At the PBEsol level, tetragonal Mn2Mo2VTaGe2 [P-4m2] ((2,2) superlattice) shows a formation energy of -0.1 eV per atom.

According to PET-OMat-S (machine-learned potential), tetragonal Al2SSe2 [I41md] has a bulk modulus of 27 GPa.

At the HSE06 level, tetragonal Pt6Sr2BC [P4mm] ((2,2) superlattice) shows a density of states within about 0.4 eV of the Fermi level of 0.206 states/eV per atom.

In experiments on AlV2C (P63/mmc), the formation enthalpy is -188.3 kJ/mol (298 K, from measured equilibrium temperature). According to vdW-DF, 211 MAX phase AlV2C (remark: doubtful: it includes the strain energy of another functional's geometry) has a formation energy of -0.6 eV per atom.

According to vdW-DF3-opt1, A15 Mo3Si [Pm-3n] has a density of states within about 0.4 eV of the Fermi level of 0.490 states/eV per atom.

According to vdW-DF2, a free-standing 2D crystal of NiTe (bilayer, one layer rotated by 180°, Te directly above Ni) has a density of states within about 0.2 eV of the Fermi level of 1.023 states/eV per atom and a binding energy of the two layers of 0.348 J/m².

According to PBEsol, monoclinic Ni2Co3Fe3 [P2/c] ((2,2) superlattice) has a formation energy of 0.0 eV per atom.

At the PET-OMat-S (machine-learned potential) level, cubic NiGaV6 [Pm-3] ((1,1) superlattice) shows a bulk modulus of 172 GPa.

At the rev-vdW-DF2 level, a free-standing 2D crystal of CdBr2 (two stacked monolayers, same orientation, bromine above deeper-lying bromine) shows an electron affinity of 4.4 eV.

According to r2SCAN, TlAgS [P4/nmm] has a volume of 24 Å³ per atom.

At the PBEsol level, monoclinic TiZrGe4 [P2/c] ((2,2) superlattice) shows a density of states within about 0.4 eV of the Fermi level of 0.361 states/eV per atom.

At the MGGAC level, PdNi2 [P-3m1] shows a net magnetic moment of 0.6 μB per atom.

At the r2SCAN+D3(BJ) level, monoclinic TiZrSe2S2 [P2/m] ((2,2) superlattice) shows a mean distance from Se to its 3 nearest neighbours of 2.627 Å and a mean distance from S to its 3 nearest neighbours of 2.488 Å.

According to PBEsol+DMFT, tetragonal PtCoFe2 [I4/mmm] has a largest lasting moment of a d shell in the paramagnet of 2.093 μB and a largest instantaneous moment of a d shell of 2.538 μB.

According to r2SCAN+D3(BJ), TiSnSe4 [C2/m] has a formation energy of -0.8 eV per atom.

According to HSE06, AgCuAlGaSe2Te2 [C2] (1 + 1 superlattice) has a mean distance from Ga to its 4 nearest neighbours of 2.542 Å and a mean distance from Al to its 4 nearest neighbours of 2.511 Å.

At the r2SCAN level, trigonal AlNaTe2 [P-3m1] shows a mean electron effective mass of 0.33 electron masses.

At the PBEsol level, RuPtCoNi2Al3 [R3m] (1 + 1 superlattice) shows a net magnetic moment of 0.2 μB per atom.

As measured, MnCrO4 (Cmcm) has a = 5.588, b = 8.457, c = 6.521 Å (298 K, diffraction, on the paper's own axes). At the r2SCAN level, orthorhombic MnCrO4 [Cmcm] (remark: not the ground state) shows a lattice constant a of 5.560 Å, a lattice constant b of 8.208 Å, a lattice constant c of 6.400 Å, a density of 3.887 g/cm³, a mean distance to the nearest neighbour of 1.716 Å and a mean distance from Cr to its 4 nearest neighbours of 1.665 Å.

According to vdW-DF-cx, HfScRu [Pmmm] (1 + 1 superlattice) (remark: doubtful: it includes the strain energy of another functional's geometry) has a formation energy of -0.4 eV per atom.

At the PET-OMAD-S (machine-learned potential) level, A15 AuTa3 shows a formation energy of -0.1 eV per atom.

In the lab, SrGeO3 (C2/c) shows a volume of 15.91 Å³/atom (293 K, diffraction). According to r2SCAN, perovskite SrGeO3 has a volume of 11 Å³ per atom.

According to r2SCAN+SOC, monoclinic HgAuAgLi2Hf [Pm] ((1,1) superlattice) has a density of states within about 0.4 eV of the Fermi level of 0.384 states/eV per atom.

According to MACE-MPA-0 (machine-learned potential), tetragonal Al2Ga6SrBa [P4mm] ((1,1) superlattice) has a volume of 23 Å³ per atom.